formula; space group; system; functional; remark; calculated band gap [eV]; measured
PtNi2Cu3; No. 156; (11-20) slab, slab thickness = 7.8 Å; HISS; -; 0.00; -
Co2PtNi4; No. 44; (010) slab, slab thickness = 8.7 Å; DFT (PBEsol); -; 0.00; -
Sc5SiSe2S3; No. 12; -; DFT (PBEsol); -; 0.00; -
SrZn2Sn2; No. 11; (100) slab, slab thickness = 14.0 Å; HSE06 hybrid DFT; -; 0.00; -
ordered Cs0.5K0.5S0.5Se0.5; No. 156; -; DFT-LDA; -; 0.88; -
Co2Ag3Cu3; No. 12; -; HSE12; -; 0.00; -
CsScS2; No. 194; (11-20) slab, slab thickness = 5.7 Å; HSE06 hybrid DFT; -; 2.61; -
ordered SrPbSi0.25Ge0.75; No. 6; -; HSE06 hybrid DFT; -; 0.00; -
Co3AlSi5; No. 15; -; OFR2; -; 0.00; -
Y6Ga2Al; No. 189; -; HSE06 hybrid DFT; -; 0.00; -
Hf2TaMoSi2; No. 26; -; DFT (PBEsol); -; 0.00; -
La4InTe3; I4/mmm; -; HSE12; -; 0.00; -
Zr8CN2; No. 12; (010) slab, slab thickness = 7.7 Å; HSE06 hybrid DFT; -; 0.00; -
Cs3Rb2CuSb2; No. 166; -; DFT-LDA; -; 0.67; -
Ca6IrAg5; No. 65; (100) slab, slab thickness = 7.6 Å; HSEsol; -; 0.00; -
PdTl2Br5Cl; No. 107; -; HSE06 hybrid DFT; -; 1.50; -
TlO4Br; No. 62; (001) slab, slab thickness = 11.4 Å; HSE06 hybrid DFT; -; 4.76; -
NbIr2Cu; -; slab cut parallel to the (100) plane, thickness ≈ 8 Å, indexed as {110} in the underlying tetragonal cell, Zn substituted for the outermost Cu; HSE06 hybrid DFT; -; 0.00; -
YbHg2; -; (11-20) film, about 10 Å thick; TASK; 4f levels left out; 0.00; -
AgCuSn; No. 216; -; HSE12s; -; 0.00; -
RuNi8; No. 139; -; HSE12s; -; 0.00; -
Sr4AsP3F4; No. 8; -; HSE06 hybrid DFT; -; 0.00; -
NbNi2Al; P4/mmm; (110) surface, 9.8 Å film; HISS; -; 0.00; bulk NbNi2Al (Fm-3m): band gap = 0 eV (a metal, no gap)
HfIr3; Pm-3m; -; sX-LDA; -; 0.00; -
MoPd2Au2; No. 164; (10-10) slab, slab thickness = 9.7 Å; HSE12s; -; 0.00; -
La2Cu6P3; No. 189; (10-10) slab, slab thickness = 12.4 Å; DFT-LDA; -; 0.00; -
AlB2-type WB2; P6/mmm; -; HSE06 hybrid DFT; -; 0.00; WB2 (P63/mmc): band gap = 0 eV (metallic, no gap)
Ta2NbW5; No. 139; -; HSE06 hybrid DFT; -; 0.00; -
MgCdZnTe3; Cm; (010) surface, 8.9 Å film; HISS+SOC; -; 2.88; -
hexalithium uranate; No. 166; -; r2SCAN+D4; -; 2.39; -
TiRh2; Cmmm; (010) surface, 11.8 Å film; HSE06 hybrid DFT; -; 0.00; -
MgY3Ir3Zn2; No. 38; -; HSE06 hybrid DFT; -; 0.00; -